Computed values

When Ca4GdO(BO3)3 (Cm) is calculated with rev-vdW-DF2, the volume is 12.5 Å³ per atom. Measurements on it find a volume of 12.49 Å³/atom (diffraction).

We ran vdW-DF2 on alpha-Co2Si and found that its volume is 11.4 Å³ per atom. When it is measured, the volume is 10.89 Å³/atom (diffraction).

We ran LDA on PbFe12O19 (P63/mmc) and found that its lattice constant a is 5.472 Å and its lattice constant c is 21.881 Å. When it is measured, a = 5.78, c = 23.09 Å (diffraction).

When HfRh3 (Pm-3m) is calculated with BLYP, the lattice constant a is 4.007 Å. As measured, it has a = 3.911 Å (Cu3Au type).

We ran vdW-DF2 on δ-TaN (Fm-3m) and found that its lattice constant a is 4.511 Å. When TaN (Fm-3m) is measured, a = 4.336 Å (δ, fcc).

When wurtzite CdS (using r2SCAN+D4 cell and atomic positions) is calculated with r²SCAN (remark: of the electrons alone, at long wavelengths), the refractive index is 2.32 and the birefringence is 0.0143. Measurements on it find a refractive index of 2.32 and a size of the birefringence of 0.017 (single crystal, at 1400 nm).

When Ga4SnSe7 (Pc) is calculated with BLYP, the volume is 30.8 Å³ per atom. In experiments on it, the volume is 26.25 Å³/atom (293 K, diffraction).

When AlSb (F-43m) is calculated with SCAN, the isotropic shear modulus is 32.7 GPa, the isotropic Young's modulus is 82.1 GPa, the isotropic Poisson's ratio is 0.256, the elastic constant C11 is 86.3 GPa, the elastic constant C12 is 41.0 GPa and the elastic constant C13 is 41.0 GPa. In experiments on AlSb (F-43m), the shear modulus is 32.5 GPa (isotropic average), the Young's modulus is 79.4 GPa (zincblende, isotropic polycrystal average), the Poisson's ratio is 0.268 (isotropic average of measured elastic constants), the C11 is 87.7 GPa and the C12 is 44.2 GPa (300 K).

When hcp Ru (P63/mmc) is calculated with r2SCAN, Reuss's bound at 300 K, the bulk modulus is 328 GPa. In experiments on it, the bulk modulus is 327 GPa (hcp).

When sanbornite (BaSi2O5) is calculated with r2SCAN+rVV10, the volume is 14.8 Å³ per atom. Experiment gives it a volume of 15.05 Å³/atom (diffraction).

We ran HSE06+D3 on Ba3Cr2O8 (R-3m) and found that its spin moment of Cr is 0.75 μB.

We ran r2SCAN+rVV10 on alpha-SnSe (Pnma) and found that its isotropic shear modulus is 19.5 GPa, its isotropic Young's modulus is 48.4 GPa, its isotropic Poisson's ratio is 0.237, its elastic constant C11 is 56.3 GPa, its elastic constant C12 is 12.1 GPa and its elastic constant C13 is 17.5 GPa. Measurements on it find a shear modulus of 16 GPa (α), a Young's modulus of 39 GPa (α) and a Poisson's ratio of 0.37 (ultrasonic pulse echo).

We ran vdW-DF-cx on Cd4As2I3 (Pa-3) and found that its energy of formation is -0.32 eV per atom.

When VAu2 (Cmcm) is calculated with BEEF-vdW, with its ensemble's spread, the energy of formation is 0.00 eV per atom.

When PrNi5 (P6/mmm) is calculated with r2SCAN+rVV10 (remark: 4f moments left out), the net moment is 0.31 μB per atom.

When corundum-type V2O3 (R-3c) is calculated with BEEF-vdW, the energy of formation is -2.29 eV per atom. In the lab, it shows a formation enthalpy of -1219 kJ/mol, or -2.527 eV/atom (298 K).